## CaZn2P2 [P-3m1], on the r2SCAN structure
PBE0 results
computed Eg: 2.17 eV

## delta-Y2S3 [P21/m], on the r2SCAN structure
DD-RSH-CAM with spin-orbit coupling results
computed Eg: 2.79 eV
expt.: band gap 2.58 eV (monoclinic)

## zinc blende magnesium monosulfide, on the r2SCAN structure
DD-RSH-CAM results
computed Eg: 5.60 eV

## La4Cu6MnS10 [No. 2]
B3LYP results
computed Eg: 2.95 eV

## omeiite (OsAs2) [No. 58]
HSE06, corrected for spin-orbit coupling results
computed Eg: 1.22 eV
expt.: band gap 0.9 eV (powder, 300 K, optical reflectance)

## Cu2ZnSnS4 [I-4]
PBE+D3 results
computed Eg: 0.16 eV

## copper indium ditelluride [No. 122]
RPBE results
computed Eg: 0.00 eV
expt.: band gap 0.98 eV (chalcopyrite)

## cubic scandium sesquioxide
HSEsol results
computed Eg: 5.69 eV
expt.: optical gap 5.65 eV (polycrystal, Tauc analysis of the UV absorption edge)

## β-tripotassium hexafluoroaluminate
PBE0 results
computed Eg: 9.46 eV

## Zn2MoO4(SeO3) [No. 4]
SCAN results
computed Eg: 4.11 eV

## CeRu4Sb12 [Im-3]
r2SCANh results
computed Eg: 0.00 eV
expt.: optical gap 0.05 eV (filled skutterudite, zero gap from resistivity, optical)

## alpha-manganomanganic oxide, on the r2SCAN+U structure
LC-ωPBE results
computed Eg: 8.14 eV